Simulation summary

MgZnSe2 in R3m (uniaxial strain ε = -1.5% along [0001]) was studied in GGA-PBEsol, where its lattice parameter a equals 4.101 Å, its unit cell dimension c equals 19.83 Å, its theoretical density equals 4.270 g/cc, its average nearest-neighbor distance equals 2.467 Å, its minimum first-shell distance around Mg equals 2.525 Å and its first-shell Mg bond distance (max.) equals 2.560 Å.
Within PBEsol0, Na6PBi in P-6m2 (biaxial ε∥ = +0.75%, (0001) plane) is found to have a calculated band gap of 0.97 eV.
Within GGA-PBE, CdZn4S5 in R3m is found to have a calculated min. direct gap of 1.507 eV. When CdZn4S5 (alloy, F-43m) is measured, the band gap is 3.25 eV (film, 190 nm, optical absorption).
Within GGA-PBEsol, Si3GeO8 in R-3 (biaxial ε∥ = +1.5%, (0001) plane) is found to have a lattice strain perpendicular to the (0001) planes of -1.184 %.
Within r2SCAN meta-GGA, PbSnO2 in P4mm is found to have a calculated band gap of 0.90 eV.
Within PET-MAD-S 1.6 (machine-learned potential), TaW6 in I4/mmm (remark: without LO-TO splitting) is found to have a maximum zone-center phonon frequency (no LO-TO splitting) of 198 cm⁻¹.
Within PET-OMAD-S (machine-learned potential), Hf3CN2 in P2/m (biaxial ε∥ = +3%, (100) plane) is found to have a mean atomic volume of 12.1 Å3/atom.
Within GGA-PBE, zeta phase FeZn13 is found to have a net magnetic moment μ of 0.05 Bohr magnetons per atom.
In3Ga2AlAs6 in P3m1 was studied in r2SCAN meta-GGA, where its calculated band gap equals 0.35 eV.
Within PBE+U, Ni2SbAsO6 in Cmcm is found to have a highest spin magnetic moment among all atomic sites of 1.800 μB.
Ge2O3 in Cmcm was studied in r²SCAN+rVV10 (remark: doubtful: it includes the strain energy of another functional's geometry), where its E_f equals -1.48 eV per atom.
Within GGA-PBEsol, a nanosheet of PbMnCl2I2 (biaxial strain ε∥ = +4.8%) is found to have an orientationally averaged effective hole mass (harmonic average) of 2.103 m₀, a highest spin magnetic moment among all atomic sites of 4.429 μB, a strain energy Es of 20.93 meV per atom and a mean in-plane 2D stress (positive = tensile) of 1.365 N/m.
Mg5Cd2O7 in C2/m (biaxial ε∥ = -1%, (001) plane) was studied in GGA-PBEsol, where its first-shell Mg bond distance (max.) equals 2.261 Å and its lattice strain perpendicular to the (001) planes equals 0.736 %.
Cu2AlGaO4 in P-3m1 was studied in SevenNet-0 (machine-learned potential), where its stiffness matrix element C44 equals 24.16 GPa.
Ti2SiGe in Pmmm was studied in GGA-PBE, where its lattice parameter a equals 3.666 Å, its cell length b equals 3.792 Å, its unit cell dimension c equals 4.444 Å, its theoretical density equals 5.281 g/cc, its average nearest-neighbor distance equals 2.637 Å and its minimum first-shell distance around Ti equals 2.637 Å.
α-bismuth niobate was studied in r2SCAN meta-GGA (remark: doubtful), where its electron band mass equals 1.08 m₀.
Within PET-OMAD-S (machine-learned potential), PdPt2NiSi4 in Pm ([001]–[100] shear strain: +4.5%) is found to have a strain energy Es of 9.160 meV per atom and a shearing stress (τ) of 4.630 GPa.
Within GGA-PBE, Pt2NiGe2 in Amm2 (under 2.5 GPa pressure) is found to have a DOS within ~0.2 eV of EF of 0.423 states/eV per atom.
NbMo3C2N2 in P3m1 was studied in GGA-PBEsol, where its DOS within ~0.2 eV of EF equals 0.276 states/eV per atom.
Within RPBE, LiLaW2Se8 in I-4 is found to have an electron band mass of 0.82 m₀.
Within PET-OMat-S (machine-learned potential), Sr2AlSbO6 in Fm-3m (+1.5% uniaxial strain along [110]) is found to have a mean atomic volume of 12.2 Å3/atom.
Within optB86b-vdW, HfCoCuAl in Pmm2 is found to have an E_f of -0.17 eV per atom.
Within MACE-MPA-0 (machine-learned potential), Zn3Sb2P4 in P-43m is found to have a longitudinal sound velocity vl (polycrystalline) of 3.803 km/s, a vt (polycrystal) of 1.312 km/s and a Debye temperature (elastic) of 154.1 K.
Mg2CdZnO4 in P4/mmm (biaxial ε∥ = +1.5%, (001) plane) was studied in GGA-PBEsol (remark: without LO-TO splitting), where its maximum zone-center phonon frequency (no LO-TO splitting) equals 585 cm⁻¹.